r²SCAN+D3(BJ) gives CdPbAs2 (P-4m2) (remark: doubtful: it includes the strain energy of another functional's geometry) a formation energy per atom of -0.03 eV atom⁻¹.

r²SCAN+D3(BJ) predicts that CaThBr6 (C2/m, #12) has a formation energy per atom of -2.28 eV atom⁻¹.

r2SCAN meta-GGA predicts that stannite CZTSe has a formation energy per atom of -0.47 eV atom⁻¹. As measured, Cu2ZnSnSe4 (I-4) has a formation enthalpy of -392 kJ/mol (calorimetry of direct synthesis from the elements).

PBEsol+D3 predicts that BaSr2As2 (P-3m1, #164) has a formation energy per atom of -1.22 eV atom⁻¹.

HSE06 hybrid DFT gives Ba2CaTaS6 (C2/m, #12) a formation energy per atom of -1.66 eV atom⁻¹.

DFT (PBEsol) predicts that Ti2MoRu (P4/mmm, #123) has a formation energy per atom of -0.42 eV atom⁻¹.

SevenNet-l3i5 (machine-learned potential) predicts that Ti2W2Co2CuPt (Fmmm, #69) (remark: doubtful: it relaxed to a cell whose proportions differ from the given one's by over 8%) has a formation energy per atom of -0.23 eV atom⁻¹.

SCAN predicts that CaLaAuIn (F-43m, #216) has a formation energy per atom of -0.83 eV atom⁻¹.

r2SCAN meta-GGA gives ScZr2Al (P4/mmm, #123) a formation energy per atom of -0.22 eV atom⁻¹.

PET-OMat-S (machine-learned potential) predicts that ZrNi2Ag3 (P6/mmm, #191) has a formation energy per atom of 0.17 eV atom⁻¹.

SCAN gives ZrNiP (P63/mmc) a formation energy per atom of -1.27 eV atom⁻¹.

DFT (PBEsol) gives half-Heusler MgPtSb a formation energy per atom of -0.71 eV atom⁻¹.

DFT-LDA predicts that InNiSn (F-43m, #216) has a formation energy per atom of -0.24 eV atom⁻¹.

r2SCAN meta-GGA gives SrEuAu2P2 (Imm2, #44) a formation energy per atom of -1.06 eV atom⁻¹.

DFT (PBEsol) gives Fe3PdB2 (Fmm2, #42) a formation energy per atom of -0.20 eV atom⁻¹.

DFT (PBEsol) predicts that Fr2CsAgF6 (Fm-3m) has a formation energy per atom of -2.05 eV atom⁻¹.